Computed values

When CaSe₂ [C2/c, No. 15] is calculated with PBEsol, the shear modulus (VRH average) is 21.20 GPa, the aggregate Young's modulus Y (VRH) is 55.18 GPa, the polycrystalline Poisson's ratio ν (Hill average) is 0.302, the longitudinal wave speed cL in a polycrystal is 4.117 km/s and the polycrystalline shear wave velocity is 2.195 km/s.

When ordered RuSi₀.₅Ge₀.₅ [P2₁, No. 4] is calculated with SevenNet-0 (machine-learned potential), the shear modulus (VRH average) is 35.21 GPa, the aggregate Young's modulus Y (VRH) is 94.02 GPa, the polycrystalline Poisson's ratio ν (Hill average) is 0.335, the longitudinal wave speed cL in a polycrystal is 3.987 km/s, the polycrystalline shear wave velocity is 1.985 km/s and the θD^el is 274.7 K.

When Mo₂Co [I4/mcm, No. 140] is calculated with SevenNet-0 (machine-learned potential), the shear modulus (VRH average) is 37.00 GPa, the aggregate Young's modulus Y (VRH) is 105.3 GPa, the elastic stiffness constant C11 is 308.4 GPa, the elastic stiffness constant C12 is 230.2 GPa, the elastic stiffness constant C13 is 186.6 GPa and the elastic stiffness constant C33 is 267.4 GPa.

We ran PET-OMAD-S (machine-learned potential) on AuSbAs [P2₁3, No. 198] and found that its shear modulus (VRH average) is 28.54 GPa, its aggregate Young's modulus Y (VRH) is 77.34 GPa, its elastic stiffness constant C11 is 134.4 GPa, its elastic stiffness constant C12 is 66.15 GPa, its elastic stiffness constant C44 is 25.31 GPa and its polycrystalline Poisson's ratio ν (Hill average) is 0.355.

We ran SevenNet-l3i5 (machine-learned potential) on Sc₉Al₃SO₂ [P-3m1, No. 164] and found that its shear modulus (VRH average) is 47.48 GPa, its aggregate Young's modulus Y (VRH) is 124.8 GPa, its elastic stiffness constant C11 is 177.2 GPa, its elastic stiffness constant C12 is 83.49 GPa, its elastic stiffness constant C13 is 81.56 GPa and its elastic stiffness constant C33 is 162.6 GPa.

When AgCd₂AlSe₄ [Cm, No. 8] is calculated with PET-OMAD-S (machine-learned potential), the shear modulus (VRH average) is 14.51 GPa, the aggregate Young's modulus Y (VRH) is 39.75 GPa, the polycrystalline Poisson's ratio ν (Hill average) is 0.370, the longitudinal wave speed cL in a polycrystal is 3.620 km/s, the polycrystalline shear wave velocity is 1.645 km/s and the θD^el is 186.0 K.

When Na₂LiNiH₆ [Fm-3m, No. 225] is calculated with PET-OMat-S (machine-learned potential), the shear modulus (VRH average) is 31.31 GPa, the aggregate Young's modulus Y (VRH) is 75.03 GPa, the elastic stiffness constant C11 is 78.48 GPa, the elastic stiffness constant C12 is 22.89 GPa, the elastic stiffness constant C44 is 33.91 GPa and the polycrystalline Poisson's ratio ν (Hill average) is 0.198.

When Y₄SeTe₂ [R-3m, No. 166] is calculated with MACE-MPA-0 (machine-learned potential), the shear modulus (VRH average) is 29.56 GPa, the aggregate Young's modulus Y (VRH) is 74.88 GPa, the elastic stiffness constant C11 is 90.04 GPa, the elastic stiffness constant C12 is 22.09 GPa, the elastic stiffness constant C13 is 43.07 GPa and the elastic stiffness constant C33 is 87.69 GPa.

When Ti₅Ir [P4/mmm, No. 123] is calculated with PET-OMAD-S (machine-learned potential), the shear modulus (VRH average) is 44.34 GPa, the aggregate Young's modulus Y (VRH) is 118.7 GPa, the energy difference ΔE with respect to the C2/m phase is 61.69 meV per atom, the polycrystalline Poisson's ratio ν (Hill average) is 0.339, the longitudinal wave speed cL in a polycrystal is 4.906 km/s and the polycrystalline shear wave velocity is 2.424 km/s.

We ran PET-OMat-S (machine-learned potential) on Mg₂ScPd₃ [P4/mmm, No. 123] and found that its shear modulus (VRH average) is 26.06 GPa, its aggregate Young's modulus Y (VRH) is 71.66 GPa, its elastic stiffness constant C11 is 107.8 GPa, its elastic stiffness constant C12 is 91.16 GPa, its elastic stiffness constant C13 is 87.86 GPa and its elastic stiffness constant C33 is 108.0 GPa.

We ran PET-OMAD-S (machine-learned potential) on Cu₃NbSe₄ [I-42m, No. 121] and found that its shear modulus (VRH average) is 14.61 GPa, its aggregate Young's modulus Y (VRH) is 41.17 GPa, its elastic stiffness constant C11 is 88.96 GPa, its elastic stiffness constant C12 is 69.29 GPa, its elastic stiffness constant C13 is 67.68 GPa and its elastic stiffness constant C33 is 88.76 GPa.

When MoP₂ [C2/m, No. 12] is calculated with MACE-MPA-0 (machine-learned potential), the shear modulus (VRH average) is 88.65 GPa, the aggregate Young's modulus Y (VRH) is 225.9 GPa, the energy difference ΔE with respect to the Cmc21 phase is 70.00 meV per atom, the polycrystalline Poisson's ratio ν (Hill average) is 0.274, the longitudinal wave speed cL in a polycrystal is 6.947 km/s and the polycrystalline shear wave velocity is 3.876 km/s.

We ran PBEsol on B4N3P [Amm2] and found that its shear modulus (VRH average) is 254.3 GPa, its aggregate Young's modulus Y (VRH) is 587.4 GPa, its polycrystalline Poisson's ratio ν (Hill average) is 0.155, its hardness (Vickers, empirical estimate) is 38.39 GPa and its longitudinal wave speed cL in a polycrystal is 13.72 km/s.

When rhombohedral NiLa2MnO6 [R-3] is calculated with MACE-MPA-0 (machine-learned potential), the shear modulus (VRH average) is 41.74 GPa, the aggregate Young's modulus Y (VRH) is 114.5 GPa, the elastic stiffness constant C11 is 230.7 GPa, the elastic stiffness constant C12 is 123.1 GPa, the elastic stiffness constant C13 is 92.92 GPa and the elastic stiffness constant C33 is 258.0 GPa.

We ran PET-OMat-S (machine-learned potential) on antifluorite Mg2Ge [Fm-3m] and found that its shear modulus (VRH average) is 37.05 GPa, its aggregate Young's modulus Y (VRH) is 89.46 GPa, its elastic stiffness constant C11 is 103.9 GPa, its elastic stiffness constant C12 is 24.50 GPa, its elastic stiffness constant C44 is 35.39 GPa and its polycrystalline Poisson's ratio ν (Hill average) is 0.207. When it is measured, the shear modulus is 46.9 GPa (single crystal, isotropic average of measured single-crystal elastic constants), the C11 is 118 GPa (single crystal, 298 K, adiabatic), the C12 is 23 GPa and the C44 is 47 GPa (single crystal, 298 K, adiabatic).

We ran MACE-MPA-0 (machine-learned potential) on Mn₂HfWO₈ [Cmmm, No. 65] and found that its shear modulus (VRH average) is 73.65 GPa, its aggregate Young's modulus Y (VRH) is 192.3 GPa, its polycrystalline Poisson's ratio ν (Hill average) is 0.306, its longitudinal wave speed cL in a polycrystal is 6.166 km/s, its polycrystalline shear wave velocity is 3.263 km/s and its θD^el is 474.2 K.

When Ru₃PtNi₂ [P3m1, No. 156] is calculated with SevenNet-l3i5 (machine-learned potential), the shear modulus (VRH average) is 72.00 GPa, the aggregate Young's modulus Y (VRH) is 196.6 GPa, the elastic stiffness constant C11 is 381.0 GPa, the elastic stiffness constant C12 is 238.6 GPa, the elastic stiffness constant C13 is 154.2 GPa and the elastic stiffness constant C33 is 350.8 GPa.

We ran r²SCAN on Ba₄Al₆O₁₂Se [I-43m, No. 217] and found that its shear modulus (VRH average) is 40.78 GPa, its aggregate Young's modulus Y (VRH) is 106.2 GPa, its elastic stiffness constant C11 is 129.1 GPa, its elastic stiffness constant C12 is 69.15 GPa and its elastic stiffness constant C44 is 50.14 GPa.

We ran PBEsol on cubic BaZrO3 [Pm-3m] and found that its shear modulus (VRH average) is 98.02 GPa, its aggregate Young's modulus Y (VRH) is 245.0 GPa, its elastic stiffness constant C11 is 323.8 GPa, its elastic stiffness constant C12 is 82.64 GPa and its elastic stiffness constant C44 is 85.31 GPa. When it is measured, the shear modulus is 103 GPa (cubic perovskite) and the Young's modulus is 240.5 GPa (polycrystal, 96% dense, 298 K).

We ran PET-OMat-S+D3(BJ) (machine-learned potential) on Mg6S5Te [C2] and found that its shear modulus (VRH average) is 16.54 GPa, its aggregate Young's modulus Y (VRH) is 45.09 GPa, its polycrystalline Poisson's ratio ν (Hill average) is 0.363, its longitudinal wave speed cL in a polycrystal is 5.510 km/s, its polycrystalline shear wave velocity is 2.558 km/s and its θD^el is 298.4 K.

When CdCu₃O₄ [Pm-3n, No. 223] is calculated with SevenNet-l3i5 (machine-learned potential), the shear modulus (VRH average) is 43.92 GPa, the aggregate Young's modulus Y (VRH) is 120.8 GPa, the elastic stiffness constant C11 is 245.5 GPa, the elastic stiffness constant C12 is 119.3 GPa, the elastic stiffness constant C44 is 34.34 GPa and the polycrystalline Poisson's ratio ν (Hill average) is 0.375.

When Cu₂Cr₃VS₈ [R-3m, No. 166] is calculated with SevenNet-0 (machine-learned potential), the shear modulus (VRH average) is 33.13 GPa, the aggregate Young's modulus Y (VRH) is 89.10 GPa, the elastic stiffness constant C11 is 144.5 GPa, the elastic stiffness constant C12 is 74.76 GPa, the elastic stiffness constant C13 is 71.55 GPa and the elastic stiffness constant C33 is 136.6 GPa.

We ran MACE-MPA-0 (machine-learned potential) on Hf₅RhRu₄ [P4/mmm, No. 123] and found that its shear modulus (VRH average) is 73.59 GPa, its aggregate Young's modulus Y (VRH) is 194.9 GPa, its elastic stiffness constant C11 is 303.3 GPa, its elastic stiffness constant C12 is 127.8 GPa, its elastic stiffness constant C13 is 131.6 GPa and its elastic stiffness constant C33 is 279.4 GPa.

We ran PBEsol on W₂IrPtNi₂ [P4mm, No. 99] (on the lattice of W2CoPtNi2) and found that its shear modulus (VRH average) is 143.8 GPa, its aggregate Young's modulus Y (VRH) is 381.8 GPa, its elastic stiffness constant C11 is 615.6 GPa, its elastic stiffness constant C12 is 204.0 GPa, its elastic stiffness constant C13 is 301.3 GPa and its elastic stiffness constant C33 is 473.4 GPa.